DFT results

CuNbO3 (P-1) / r2SCAN+U / volume per atom 13.5 Å^3/atom; vs experiment: CuNbO3 (C2/m): volume 13.54 Å³/atom (diffraction)
AgLaOSe (P4/nmm) / r²SCAN / net magnetic moment μ 0.00 μB/atom
La2Ru5Ga2 (R-3m), (0001) surface / r²SCAN / surface energy γ 1.49 J m-2
Al3B20Hf7 (P-6m2) / r²SCAN / net magnetic moment μ 0.00 μB/atom
GeIn2Ni3 (P6/mmm) / r²SCAN / E_f -0.17 eV/atom
HfTi3O8 (P2/c) / HSE06 / E_f -3.28 eV/atom
AlTe (C2/m), neutral missing aluminum atom / r2SCAN+rVV10 / net moment change per monovacancy (ΔM_vac) 0.57 μB
Tb6Zr6N11 (C2/m) / r²SCAN / E_f -1.88 eV/atom